Simulation summary

With r²SCAN, we obtain for As substituting for Si (site 2 of 3) in Ir2Pt2GeSi3 in Pm (8.33% As) a cell parameter a of 5.487 angstrom, a b lattice parameter of 3.620 angstrom, a length of lattice vector c of 6.086 angstrom, a mean distance between the dopant and its 8 nearest neighbours of 2.632 angstrom and a ΔV_atom/V_atom of 0.730 %.
With r²SCAN, we obtain for yttrium on the barium site in cubic ordered Ba₀.₅Sr₀.₅Hf₀.₅Ti₀.₅O₃ in #216 (substitution level 1/4) a cell parameter a of 8.062 angstrom, a mean distance between the dopant and its 12 nearest neighbours of 2.733 angstrom and a ΔV_atom/V_atom of -1.232 %.
With PBE, we obtain for a (010) surface slab of CrAs (approximately 7 Å thick) a cell parameter a of 5.669 angstrom, a b lattice parameter of 6.276 angstrom, a mean distance to the closest neighbouring atom of 2.469 angstrom and a distance between the outermost atomic planes of 5.845 angstrom.
With PBE+D3(BJ), we obtain for monoclinic ordered MoS₁.₇₅Te₀.₂₅ in #6 a cell parameter a of 5.504 angstrom, a b lattice parameter of 3.189 angstrom, a length of lattice vector c of 12.40 angstrom and a β (conventional cell) of 90.06 deg.
Calculations on Mn substituting for Fe in FeCoB in Fmmm (1 in 12) with PBEsol yield a cell parameter a of 4.124 angstrom, a b lattice parameter of 6.937 angstrom, a length of lattice vector c of 7.138 angstrom, a mean distance between the dopant and its 15 nearest neighbours of 2.442 angstrom and a ΔV_atom/V_atom of -0.140 %.
Calculations on Sc2AlIn3N6 in C2/m with LDA yield a cell parameter a of 5.478 angstrom, a b lattice parameter of 9.508 angstrom, a length of lattice vector c of 5.425 angstrom, a D_calc of 6.801 g/cm3, a mean distance to the closest neighbouring atom of 2.155 angstrom and a β (conventional cell) of 109.5 deg.
With r²SCAN, we obtain for tetragonal AgCu in #129 a cell parameter a of 2.820 angstrom, a length of lattice vector c of 7.242 angstrom, a D_calc of 9.882 g/cm3, a mean distance to the closest neighbouring atom of 2.586 angstrom and a shortest nearest-neighbor distance of 2.473 angstrom. As measured, AgCu (amorphous) has a density of 9.75 g/cm³ (metallic glass).
Calculations on tetragonal ordered W₀.₅Mo₀.₅O₃ in #129 with PBEsol yield a cell parameter a of 5.302 angstrom and a length of lattice vector c of 7.936 angstrom.
With r2SCAN+D3(BJ), we obtain for bismuth on the tellurium site (2-fold site) in monoclinic Sb₂STe₂ in #12 (dopant: Bi, 25%) a cell parameter a of 15.95 angstrom, a b lattice parameter of 4.193 angstrom, a length of lattice vector c of 8.837 angstrom, a mean distance between the dopant and its 2 nearest neighbours of 2.956 angstrom and a ΔV_atom/V_atom of -3.324 %.
With rev-vdW-DF2, we obtain for Nb substituting for Mo (site 2 of 4) in MoSeTe in P3m1 (25% Nb) a cell parameter a of 3.457 angstrom, a length of lattice vector c of 26.78 angstrom, a mean distance between the dopant and its 6 nearest neighbours of 2.607 angstrom and a ΔV_atom/V_atom of 1.308 %.
Calculations on iodine on the sulfur site in orthorhombic CuBiSCl₂ in #63 (substitution level 1/6) with PBE+D3(BJ) yield a cell parameter a of 4.218 angstrom, a b lattice parameter of 12.35 angstrom, a length of lattice vector c of 8.507 angstrom, a mean distance between the dopant and its 2 nearest neighbours of 2.789 angstrom and a ΔV_atom/V_atom of 4.545 %.
With r²SCAN, we obtain for In2Ga3AlN6 in P3m1 a cell parameter a of 3.281 angstrom and a length of lattice vector c of 16.17 angstrom.
Calculations on monoclinic Mn₂V₂O₇ in #12 with LDA yield a cell parameter a of 6.116 angstrom, a b lattice parameter of 8.501 angstrom, a length of lattice vector c of 4.968 angstrom, a D_calc of 4.240 g/cm3, a mean distance to the closest neighbouring atom of 1.786 angstrom and a β (conventional cell) of 101.0 deg. When it is measured, a = 6.713, b = 8.725, c = 4.969 Å (beta, monoclinic, diffraction, on the paper's own axes) and the density is 3.8 g/cm³ (thortveitite type, X-ray).
Calculations on orthorhombic ordered Ge₀.₁₂₅Si₀.₈₇₅ in #35 with PBE yield a cell parameter a of 3.890 angstrom, a b lattice parameter of 9.500 angstrom, a length of lattice vector c of 9.559 angstrom, a D_calc of 2.531 g/cm3, a mean distance to the closest neighbouring atom of 2.372 angstrom and a minimum interatomic distance excluding H atoms of 2.360 angstrom.
Calculations on Sn substituting for In in InGa2BP4 in P3m1 (1 in 4) with PBE yield a cell parameter a of 3.809 angstrom, a length of lattice vector c of 12.68 angstrom, a mean distance between the dopant and its 4 nearest neighbours of 2.497 angstrom and a ΔV_atom/V_atom of 0.585 %.
With PBE, we obtain for B2 AlRu in Pm-3m a cell parameter a of 3.004 angstrom, a D_calc of 7.844 g/cm3, a mean distance to the closest neighbouring atom of 2.602 angstrom and a Ru–neighbour distance averaged over the 8 closest atoms of 2.602 angstrom. Experimentally, AlRu (Pm-3m) has a = 2.992 Å (diffraction) and a density of 7.95 g/cm³ (B2).